orthorhombic TiAlRu (Pmma) by PET-OMAD-S (machine-learned potential) → polycrystalline shear modulus in the Voigt-Reuss-Hill approximation 60.45 GPa, Young's modulus (Voigt–Reuss–Hill average) 159.0 GPa, polycrystalline Poisson's ratio ν (Hill average) 0.315, polycrystalline P-wave velocity 5.822 km s⁻¹, S-wave velocity of the polycrystalline material 3.026 km s⁻¹, Debye temperature from elastic wave velocities 411.1 K
monoclinic silicon tetrafluoride (C2/c) by PBEsol+D3(BJ) → calculated band gap E_g 7.86 eV
monoclinic NaTiSe₂ (C2/c) by PBEsol+DMFT → largest screened d-shell local moment in the paramagnetic phase 0.710 μB, max. d-shell μ_inst 1.577 μB, effective mass enhancement 1.927
trigonal MgHg₃SSe₃ (P3m1) by SG4 → compression modulus 51 GPa
hafnon (hafnium silicate), (001) plane strained biaxially by -1% by r²SCAN-L → volume 10.6 Å³/atom [measured: unstrained HfSiO4 (I41/amd): volume = 10.73 Å³/atom (diffraction)]
rhombohedral In₂Al₅Sb₆As (R3m), (0001) plane strained biaxially by -1.5% by r²SCAN → volume 29.5 Å³/atom
monoclinic C₄H₁₀F₄GeS₂ (P2₁/c) by rVV10 (remark: doubtful) → CBM effective mass 4.24 m0
monoclinic C₅H₈F₄N₂O (C2/c), (001) plane strained biaxially by -0.75% by rVV10 (remark: doubtful) → harmonic mean of the directional hole effective masses 8.606 m0
rhombohedral MgHg₅Se₆ (R32) by PBEsol → volume 28.0 Å³/atom
ThMn12-type LaFe₁₂ by r²SCAN → magnetic moment 2.35 Bohr magnetons per atom
tetragonal CoNi₁₂Au₃ (P4/mmm) by vdW-DF2 → volume 13.4 Å³/atom
Ca2AuO2I (R-3m) by PBEsol → calculated band gap E_g 2.03 eV
UB2C (Pmma) by PBEsol+U → N(E) within ~0.2 eV of E_F 1.059 states/eV per atom
orthorhombic molybdenum trisulfide (Pnma), (001) plane strained biaxially by +2.4% by non-SCC DFTB+LJ (tight binding) → calculated minimum direct band gap 4.118 eV
orthorhombic AgS₂TaO₇ (Cmcm), (100) plane strained biaxially by +1.6% by r²SCAN0 → calculated band gap E_g 4.61 eV
tetragonal Sr₂MgPd₄Sb₃ (P4̄m2) by PET-OMat-S (machine-learned potential) → ΔE_f -0.79 eV/atom